Computed values

D03-ordered Fe₃Al was studied in revTPSS, where its unit-cell parameter a equals 5.672 Å. In experiments on Fe3Al (Fm-3m), a = 5.792 Å (BiF3 type (D03)).

Ag₂PdO₂ (Immm) (using the r²SCAN-relaxed structure) was studied in HSE06, where its computed VBM–CBM gap equals 1.1 eV.

Within r2SCAN, Ti₂Ga (P6₃/mmc) is found to have a spin magnetic moment of Ti of 1.08 μB.

Within RPBE, YLF (LiYF₄) is found to have an orientation-averaged shear modulus G of 30.8 GPa, a Young's modulus of a randomly oriented polycrystal of 80.4 GPa, an orientation-averaged Poisson's ratio of 0.306, a C11 of 109 GPa, a C12 of 42.3 GPa and a C13 of 47.9 GPa. Measurements on LiYF4 (I41/a) find a shear modulus of 32 GPa, a Young's modulus of 92 GPa (Voigt average of ultrasonic elastic constants), a Poisson's ratio of 0.33 (laser rod material), a C11 of 121 GPa (single crystal), a C12 of 60.9 GPa (single crystal) and a C13 of 52.6 GPa (single crystal).

B3 BeSe (using the r²SCAN-relaxed structure) was studied in an optimally tuned hybrid with spin-orbit coupling, where its computed direct gap Eg^dir equals 6.01 eV. Measurements on BeSe (F-43m) find a smallest direct gap of 5.5 eV (zincblende, direct gap at zone centre).

Within r2SCAN0, MnBr₂ (P3̄m1) is found to have a computed direct gap Eg^dir of 6.05 eV. In experiments on MnBr2 (P-3m1), the band gap is 5.1 eV (film, 2 layers, 1.7 K, scanning tunnelling spectroscopy).

Within r2SCAN, YAB (YAl₃(BO₃)₄) (R32) is found to have a computed direct gap Eg^dir of 6.16 eV. Measurements on YAl3(BO3)4 (R32) find an optical gap of 7.29 eV (vacuum-ultraviolet transmission cutoff).

Within PBE+U, beta-Bi₂Mo₂O₉ (remark: of the electrons alone, at long wavelengths) is found to have an optical refractive index of 2.27 and a double refraction of 0.0403.

Within r2SCAN, TiB (Pnma) is found to have a volume of 11 Å³ per atom. As measured, it has a volume of 10.67 Å³/atom (diffraction).

Ba2YCu3O7 (Pmmm) was studied in RPBE, where its unit-cell parameter a equals 3.856 Å, its cell parameter along the b axis equals 3.961 Å and its c-axis length equals 12.059 Å. Experimentally, it has a = 3.812, b = 3.881, c = 11.63 Å (diffraction, on the paper's own axes).

Within revPBE, CaZn2P2 (P-3m1) is found to have an E_f of -0.7 eV per atom.

CsCl-type TlCl (structure relaxed with r2SCAN+rVV10) was studied in G0W0 from r2SCAN, where its computed VBM–CBM gap equals 3.7 eV. In experiments on it, the band gap is 3.2 eV (cubic).

Within MS2, HoRh2 (Fd-3m) is found to have a volume of 17 Å³ per atom. Experiment gives it a volume of 17.06 Å³/atom (diffraction).

Within RPBE, scheelite-type EuWO₄ is found to have a static k value of 14. As measured, it has a static permittivity of 7.3 (scheelite type, at 450 kHz).

Within PBE, ThCr2Si2-type BaPd2As2 (I4/mmm) is found to have a volume of 22 Å³ per atom.

alpha-KHF₂ (I4/mcm) was studied in B3LYP (remark: the highest polar mode's), where its Γ-point TO mode frequency equals 1343 cm-1.

C16 Zr₂Ni (I4/mcm) was studied in rev-vdW-DF2, where its bulk elastic modulus equals 126 GPa. As measured, it has a bulk modulus of 119 GPa (CuAl2 type (C16), extrapolated to 0 K).

Within SCAN, Ba2V2Te2O11 (P21/m) is found to have a unit-cell parameter a of 7.497 Å, a cell parameter along the b axis of 7.657 Å, a c-axis length of 9.597 Å and an angle between the a and c axes of 93.77 °.

Within revPBE, A15 V3Ge (Pm-3n) is found to have an E_f of -0.3 eV per atom. In experiments on it, the formation enthalpy is -141.2 kJ/mol (cubic, 298 K).

Within optB88-vdW, Na₂Be₄(B₂O₅)(BO₃)₂ (P1) is found to have a unit-cell parameter a of 8.891 Å, a cell parameter along the b axis of 12.737 Å, a c-axis length of 15.314 Å, a lattice angle α of 89.98 °, an angle between the a and c axes of 89.99 ° and a lattice angle γ of 69.48 °.

Heusler Mn₂VGa was studied in r2SCAN0, where its volume equals 15 Å³ per atom. Measurements on Mn2VGa (Fm-3m) find a volume of 14.15 Å³/atom (diffraction).

V5Si3 (I4/mcm) was studied in r2SCAN, where its E_f equals -0.6 eV per atom. Experiment gives V5Si3 (I4/mcm) a formation enthalpy of -94 kcal/mol (298 K).

half-Heusler LiCdP (using the r²SCAN-relaxed structure) was studied in G0W0 from r2SCAN, where its computed VBM–CBM gap equals 1.5 eV. In the lab, LiCdP (F-43m) shows a band gap of 1.3 eV (half-Heusler).

Within BLYP, BiMnO₃ (C2/c) (remark: the highest of several in any direction) is found to have a zone-centre longitudinal optic mode frequency of 585 cm-1.

Within PBEsol, kamiokite (Fe₂Mo₃O₈) is found to have a volume of 11 Å³ per atom. When it is measured, the volume is 11.20 Å³/atom (diffraction).

Within HSEsol, BaNd2Ti3O10 (P21/m) (remark: it relaxed far from the starting structure) is found to have a volume of 13 Å³ per atom. Experiment gives BaNd2Ti3O10 (P21/m) a volume of 12.99 Å³/atom (diffraction).

Within r2SCANh, forsterite (Mg₂SiO₄) is found to have a bulk elastic modulus of 135 GPa. When Mg2SiO4 (Pnma) is measured, the bulk modulus is 129 GPa.

fluorite CdF2 (Fm-3m) was studied in SCAN, where its bulk elastic modulus equals 114 GPa. As measured, it has a bulk modulus of 106 GPa.

LiEuPSe₄ (Ama2) was studied in LDA (remark: in its own antiferromagnetic order), where its magnetic moment equals 0.0 μ_B/atom.

Within HSEsol, Pb₅(PO₄)₃Cl (P6₃/m) (remark: of the electrons alone, at long wavelengths) is found to have an optical refractive index of 2.00 and a double refraction of 0.00135. As measured, it has a refractive index of 2.06 (pyromorphite, at 589 nm, mean index) and a size of the birefringence of 0.01 (pyromorphite, at 589 nm, uniaxial negative).

Within HSE06+D3, ICl (P2₁/c) is found to have a computed VBM–CBM gap of 2.8 eV.

defect chalcopyrite ZnGa₂S₄ was studied in revPBE+D3, where its volume equals 20 Å³ per atom.